DFT results

FeCo2In4 (I4/mmm) was studied in r2SCAN (remark: doubtful), where its G_VRH equals 46.36 GPa, its Young's modulus E in the Hill approximation equals 116.1 GPa, its second-order elastic constant C11 equals 143.9 GPa, its second-order elastic constant C12 equals 65.73 GPa, its second-order elastic constant C13 equals 59.81 GPa and its second-order elastic constant C33 equals 80.99 GPa.
Within r2SCAN, Sc2SSe2 (Immm) (at 1 GPa) is found to have a volume of 22.9 A^3/atom.
monoclinic Al₄AgMg (C2/m) (+2.4% biaxial strain in the (001) plane, other dimensions held) was studied in r2SCAN, where its density of states within about 0.2 eV of the Fermi energy equals 0.354 states/eV per atom, its E_strain equals 10.15 meV per atom and its mean in-plane stress (negative in compression) equals 3.680 GPa.
orthorhombic AgAu (Pmmn) was studied in PBEsol, where its density of states within about 0.2 eV of the Fermi energy equals 0.255 states/eV per atom, its mean Fermi velocity ⟨v_F⟩ equals 11.31 10⁵ m/s, its orientationally averaged unscreened plasma frequency equals 8.317 eV and its product of resistivity and electron mean free path, averaged over directions equals 8.892 10⁻¹⁶ Ω m². In experiments on Au0.5Ag0.5 (alloy, Fm-3m), the plasma energy is 9.02 eV (film, Drude term of a Drude plus two-critical-point model).
hexagonal Zn₃Ni₂PtZr₃ (P-62m) was studied in AM05, where its density of states within about 0.2 eV of the Fermi energy equals 0.697 states/eV per atom.
RbAlSi (P-6m2) was studied in TASK (remark: doubtful), where its directionally averaged hole effective mass (harmonic mean) equals 0.286 m₀.
Within PBEsol, GeSi2 (P3m1) (+1.2% uniaxial strain along [0001]) is found to have a computed energy band gap of 0.40 eV.
MoB (I41/amd) (+0.8% biaxial strain in the (100) plane) was studied in HSE06, where its computed energy band gap equals 0.00 eV. When unstrained MoB (α, I41/amd) is measured, the band gap is 0 eV (metallic, no gap).
trigonal Hg₃SSe₂ (P3m1) was studied in PET-MAD-S 1.6 (machine-learned potential), where its lowest Γ-point phonon frequency excluding acoustic modes (imaginary reported as negative) equals 16.78 cm-1.
Within optPBE-vdW, tetragonal NiPt₂Ti (P4/mmm) (on the lattice of ZrPt2Ni) is found to have a density of states within about 0.2 eV of the Fermi energy of 0.553 states/eV per atom, a mean Fermi velocity ⟨v_F⟩ of 1.942 10⁵ m/s and a maximum site-projected spin moment of 0.000 Bohr magnetons.
Within PBEsol, Ta2MoCr (Fm-3m) (remark: without LO-TO splitting) is found to have a highest optical phonon frequency at Γ of 249 cm-1.
Within PBEsol, trigonal Cu₂SrF₆ (P-31m) is found to have a volume of 13.9 A^3/atom.
Within vdW-DF, rhombohedral HfLi₂I₆ (R-3) is found to have a computed energy band gap of 2.18 eV.
Within PBEsol, HfThCl8 (I-4m2) is found to have a transverse acoustic velocity v_T in polycrystalline form of 2.183 km/s and an elastic Debye temperature θ_D of 249.5 K.
Within r2SCAN, tetragonal SnSrBa (P4/nmm) is found to have a computed energy band gap of 0.30 eV.
Within PBEsol, orthorhombic ScAg₂F₅ (Immm) is found to have a lowest Γ-point phonon frequency excluding acoustic modes (imaginary reported as negative) of 50.54 cm-1, a mean electronic dielectric constant ε_∞ of 3.145 and a static refractive index n(0) averaged over directions of 1.773.
Within PET-MAD-S 1.6+D3(BJ) (machine-learned potential), trigonal AlGaInAs₃ (P3m1) (-3% uniaxial strain along [0001]) is found to have a volume of 23.9 A^3/atom.
Within rVV10, trigonal PtSn₃S₆Se₂ (P3m1) is found to have a bulk modulus of 39 GPa.
Within r2SCAN, orthorhombic silver aluminate is found to have a unit-cell edge length a of 5.393 Å, a unit-cell edge length b of 6.970 Å, a unit-cell edge length c of 5.418 Å, a calculated density of 5.441 g/cm3, a mean NN distance of 1.904 Å and a distance from oxygen to the closest atom in its first coordination shell of 1.755 Å. In experiments on it, a = 5.431, b = 6.98, c = 5.375 Å (diffraction, on the paper's own axes).
In4GaAsBi4 (R3m) was studied in PET-OMat-S (machine-learned potential) (remark: metallic, and in good metals electrons carry most of the heat; the lattice part leaves out scattering by electrons, so may be too high), where its lowest Γ-point phonon frequency excluding acoustic modes (imaginary reported as negative) equals 13.72 cm-1, its orientation-averaged phonon thermal conductivity at room temperature equals 2.539 W/m-K, its lattice thermal conductivity perpendicular to the c axis at room temperature equals 2.795 W/m-K, its κ_L along the c axis at room temperature equals 2.028 W/m-K and its isotopically pure lattice thermal conductivity κ_pure at room temperature, averaged over x, y and z equals 2.542 W/m-K.
Within r2SCAN, Mg3ZnO4 (P4/nmm) (-1.5% biaxial strain in the (001) plane) is found to have a unit-cell edge length a of 2.939 Å, a unit-cell edge length c of 17.06 Å, a calculated density of 4.560 g/cm3, a mean NN distance of 2.078 Å, a distance from oxygen to the closest atom in its first coordination shell of 2.078 Å and a longest O bond length in the first coordination shell of 2.167 Å.
monoclinic Au₂LiNaF₈ (C2/m) (+3.6% biaxial strain in the (001) plane) was studied in PBE0, where its computed minimum vertical band gap equals 5.397 eV, its E_strain equals 6.774 meV per atom and its mean in-plane stress (negative in compression) equals 1.874 GPa.
Within N12, orthorhombic Cu₂Si (Immm) is found to have a density of states within about 0.2 eV of the Fermi energy of 0.269 states/eV per atom, a mean Fermi velocity ⟨v_F⟩ of 8.800 10⁵ m/s and a structural energy difference relative to the P-62m form of 19.48 meV per atom.
Within PBEsol, rhombohedral AlBNAs (R3m) (remark: without LO-TO splitting) is found to have a highest optical phonon frequency at Γ of 866 cm-1.